formula	space group	method	mean atomic volume [Å^3/atom]	experimental value
Cu3Pd3Te8	R-3m, No. 166	r2SCAN+rVV10	24.3	-
Rb3MgCd2F9	P-3m1, No. 164	r²SCAN	15.7	-
Ag3Au2Ga3	Cmcm, No. 63	r²SCAN	17.3	-
YIrC2	Amm2	r²SCAN	13.6	-
YPt6Ga4	P-6m2, No. 187	r²SCAN	16.4	-
Li2ScNpTe4	P2/m	r2SCAN+rVV10	27.9	-
Rb2PtBrCl3	Amm2, No. 38	r2SCAN+rVV10	32.1	-
TlCrCl3	Pnma, No. 62	r2SCAN+U+rVV10	24.3	-
scandium(III) tellurite	P63/m, No. 176	r²SCAN	16.9	Sc2(TeO3)3 (P21/c): volume = 14.97 Å³/atom (298 K, diffraction)
NbCrMnAl	F-43m, No. 216	r²SCAN	13.9	-
BiAlSe2	R-3m	r2SCAN+rVV10	24.8	-
Cs2NbBr2Cl4	I4/mmm	r2SCAN+rVV10	31.3	-
K4Y3BiSe8	R-3m	r2SCAN+rVV10	28.9	-
Sc4FeIr	C2/c, No. 15	r²SCAN	19.9	-
Ba4CoI2O12	R-3m	r²SCAN	14.1	-
Cm2Ta2O7Cl2	C2/m, No. 12	r²SCAN	14.6	-